Task: estimate the HSE result for Ga5As3Te3 (Pmm2).
Answer: calculated min. direct gap 0.36 eV, calculated SOC-corrected band gap 0.33 eV, ρ 5.42 g/cm3 and formation energy with respect to competing phases 18 meV/atom

Q: What does HSE give for Li3LaAs2 (P-3m1)?
A: The calculated min. direct gap is 1.39 eV and the calculated SOC-corrected band gap is 0.79 eV.

Q: What does r²SCAN give for NaTaN2 (P2/c) (NM calculation)?
A: The calculated min. direct gap is 1.95 eV.

Q: What does HSE give for Ga2Te5 (I4/m)?
A: The calculated min. direct gap is 1.55 eV and the calculated SOC-corrected band gap is 1.44 eV.
In the lab, Ga2Te5 (I4/m) shows a smallest direct gap of 1.36 eV (film, optical absorption corrected for scattering).

Q: What does HSE give for AgBiW2O8 (C2/m)?
A: The calculated min. direct gap is 3.91 eV.

Task: estimate the HSE result for rhombohedral Al4C3.
Answer: calculated min. direct gap 2.90 eV

Q: What does HSE give for CaCd3O4 (Cmmm)?
A: The calculated min. direct gap is 1.63 eV and the calculated SOC-corrected band gap is 1.62 eV.

Q: What does HSE give for BeIn2SiN4 (I-4)?
A: The calculated min. direct gap is 2.95 eV and the calculated SOC-corrected band gap is 2.92 eV.